First-principles data

Experimentally, Pt (Fm-3m) has a volume of 15.08 Å³/atom (diffraction). At the revPBE level, platinum shows a volume of 16 Å³/atom. According to rigid-ion Morse (force field), BaSrZrTiO6 [No. 25] (+1.5% biaxial strain in the (001) plane) (remark: doubtful) has a volume of 14 Å³/atom. According to PET-MAD-S 1.6 (machine-learned potential), AuGaGeTe4 [No. 5] has a volume of 31 Å³/atom. According to LDA, a free-standing 2D crystal of WSeTe (remark: doubtful) has an ionization potential of 5.6 eV. At the MACE-MPA-0 (machine-learned potential) level, Zn6S2Se3Te [P3m1] shows a volume of 23 Å³/atom. According to PBE, ZrTi2Si2Ge [No. 65] (at 15 GPa) has a density of states within about 0.2 eV of the Fermi level of 0.499 states/eV per atom. At the PBEsol level, ordered Ga0.375Al0.625N [No. 156] (P3m1 order with 38% unlike pairs) shows an energy relative to the P3m1 order with 25% unlike pairs of 0.788 meV/atom. At the PBE level, cubic CsPbBr3 [Pm-3m] (+2% biaxial strain in the (111) plane, other dimensions held) shows a mean in-plane stress, positive in tension of 0.732 GPa.